Within LDA, Ga3AlN4 (Pm) (+2.4% uniaxial strain along [010]) is found to have a hole eff. mass (directional harmonic avg.) of 0.601 m_0.

NaInS2 (I-42d) was studied in HSE06@PBE, where its calculated minimum direct energy gap equals 2.979 eV.

Within PBE, Ir₃AgCu₄Al₈ (Cm, monoclinic) (+0.5% biaxial strain in the (100) plane) is found to have a near-Fermi-level density of states (DOS, window half-width ≈ 0.4 eV) of 0.314 states/eV per atom, a total energy per atom referenced to zero strain of 0.563 meV per atom and an average in-plane normal stress (+ tensile, − compressive) of 1.200 GPa.

MgZnO2 (R-3m) (+1% uniaxial strain along [1-100]) was studied in PET-OMAD-S (machine-learned potential), where its lowest zone-centre optic mode frequency (negative when imaginary) equals 161.9 cm-1.

LaLuAl2O6 (P-3m1) was studied in PBE, where its atomic volume equals 12.7 Å³/atom.

Within rev-vdW-DF2, ZrSiC₂ (P-6m2, hexagonal) is found to have a near-Fermi-level density of states (DOS, window half-width ≈ 0.2 eV) of 0.178 states/eV per atom, a Hill-averaged shear modulus GH of 35.53 GPa, an E_VRH of 98.41 GPa, a C11 of 249.3 GPa, a C12 of 232.1 GPa and a C13 of 55.77 GPa.

Ti₂NBr (P-6m2, hexagonal) (+2% biaxial strain in the (0001) plane, other dimensions held) was studied in PBEsol, where its average distance from each atom to its closest neighbor equals 2.319 Å, its minimum first-shell distance around Br equals 2.674 Å and its longest Br bond length in the first coordination shell equals 2.674 Å.

When Ag (P63/mmc) is measured, a = 2.93, c = 4.79 Å (diffraction). When Ag (cubic, Fm-3m) is measured, the density is 10.49 g/cm³. hcp Ag (P6₃/mmc, hexagonal) was studied in LDA, where its cell length a equals 2.834 Å, its unit cell dimension c equals 4.630 Å, its density equals 11.12 g/cm3, its average distance from each atom to its closest neighbor equals 2.834 Å, its minimum first-shell distance around Ag equals 2.834 Å and its longest Ag bond length in the first coordination shell equals 2.835 Å.